Q: What does r2SCAN give for VTaO4 (I-4m2) (spins alternating (101) planes)?
A: The highest spin magnetic moment among all atomic sites is 1.762 μB.

Q: What does LDA give for a sheet of MnSb$_2$Se$_2$Te$_2$?
A: The highest spin magnetic moment among all atomic sites is 4.179 μB.

Q: What does PBE+U give for V2InO5 (Pmmn)?
A: The highest spin magnetic moment among all atomic sites is 1.550 μB.

Task: estimate the HSE06 result for CrCsCl$_3$ (P6$_3$/mmc) (keeping the CsCuCl$_3$ lattice).
Answer: highest spin magnetic moment among all atomic sites 3.781 μB
In experiments on unstrained CrCsCl3 (phase not stated), the ordered moment is 3.2 μB (for Cr, neutron diffraction).

Q: What does RPBE give for MnTe (Cmc2$_1$) (+1.5% uniaxial deformation along [010])?
A: The highest spin magnetic moment among all atomic sites is 4.073 μB.
In the lab, unstrained MnTe (P63/mmc) shows an ordered moment of 4.35 μB (single crystal, for Mn, single-crystal neutron diffraction at 90 K).

Q: What does PBE+U give for Ni$_5$Li$_2$Na$_6$O$_{10}$ (Cm)?
A: The highest spin magnetic moment among all atomic sites is 1.080 μB.

Task: estimate the r2SCAN result for VCr$_3$Li$_2$O$_8$ (C2/m).
Answer: highest spin magnetic moment among all atomic sites 2.820 μB

Q: What does PBEsol0 give for Ni$_2$GeO$_4$ (Fd$\bar{3}$m) (+1.5% (001) biaxial strain)?
A: The highest spin magnetic moment among all atomic sites is 1.704 μB.
Measurements on unstrained Ni2GeO4 (spinel, Fd-3m) find an ordered moment of 2.2 μB (for Ni, neutron diffraction).

Q: What does r2SCAN give for Mn$_3$CoO$_7$ (R$\bar{3}$)?
A: The highest spin magnetic moment among all atomic sites is 2.940 μB.

Q: What does r2SCAN give for FeLa$_2$O$_4$ (Cmce)?
A: The highest spin magnetic moment among all atomic sites is 3.520 μB.

Task: estimate the PBEsol result for BiFeSrBaO$_6$ (F$\bar{4}$3m) (remark: not the ground state).
Answer: highest spin magnetic moment among all atomic sites 2.307 μB

Task: estimate the PBEsol result for a sheet of TiBr$_3$ (in-plane ε$_{xx}$ = ε$_{yy}$ = +1.5%).
Answer: highest spin magnetic moment among all atomic sites 0.749 μB, strain energy per atom 1.181 meV atom⁻¹ and mean in-plane stress (σ$_{xx}$ + σ$_{yy}$)/2 (negative in compression) 0.379 N/m